DFT results

Within DFT-HSE06, a (110) film of Rh5CoAl4 (about 8 Å thick, with Cu for the outermost Al) is found to have a magnetic moment of 0.36 μB/atom. tetragonal CaMnFeSi2 (I-4m2) was studied in DFT-r2SCAN, where its magnetic moment equals 0.79 μB/atom. Within r2SCAN+rVV10, rhombohedral LiCrSe2 (R-3m) is found to have a magnetic moment of 0.75 μB/atom. Within BLYP, NbCo2Ga (Fm-3m) is found to have a magnetic moment of 0.46 μB/atom. As measured, NbCo2Ga (Fm-3m) has a saturation moment per atom of 0.347 μB (at 4.2 or 5 K). Within PBEsol+SOC, tetragonal NpPd2Ge2 (I4/mmm) is found to have a magnetic moment of 0.68 μB/atom. Within DFT-HSE06, the (10-10) surface of Ba2NiF6 (P-3m1) (9.9 Å film) is found to have a magnetic moment of 0.22 μB/atom. Li2IrCl6 (R-3) was studied in rVV10, where its magnetic moment equals 0.11 μB/atom. Within DFT-HSE06, trigonal CoPt (P-3m1) is found to have a magnetic moment of 1.23 μB/atom. Experimentally, CoPt (P4/mmm) has a saturation moment per atom of 1.2 μB (magnetization). Within MS0, orthorhombic UAu2Al2 (Cmme) (remark: not the ground state) is found to have a magnetic moment of 0.58 μB/atom. Within r2SCAN+rVV10, orthorhombic Pt3Ni (Pmmm) is found to have a magnetic moment of 0.54 μB/atom. A nanosheet of orthorhombic CrGaSe3 (Cmc21) (2-layer-thick film) was studied in rVV10, where its magnetic moment equals 0.60 μB/atom. Within DFT-r2SCAN, orthorhombic CrNiP (Pnma) (remark: not the ground state) is found to have a magnetic moment of 1.00 μB/atom. Measurements on it find a saturation moment per atom of 0.272 μB (polycrystal, 4.2 K, SQUID magnetometry). Within DFT-PBEsol, a (110)-oriented surface of tetragonal VPd2Zn (P4/mmm) (7.7 Å thin film) is found to have a magnetic moment of 0.12 μB/atom. Within vdW-DF-cx, a (001) film of Rh2Ni3 (about 13 Å thick ({110} on the underlying cubic axes), with Pt for the outermost Ni) is found to have a magnetic moment of 0.22 μB/atom. Within DFT-PBEsol, a (311)-oriented surface of L12 PtNi3 (5.4 Å thin film) is found to have a magnetic moment of 0.66 μB/atom. Within DFT-PBEsol, a (110) film of Nb2WMo (about 9 Å thick, with Cr for the outermost Mo) is found to have a magnetic moment of 0.08 μB/atom.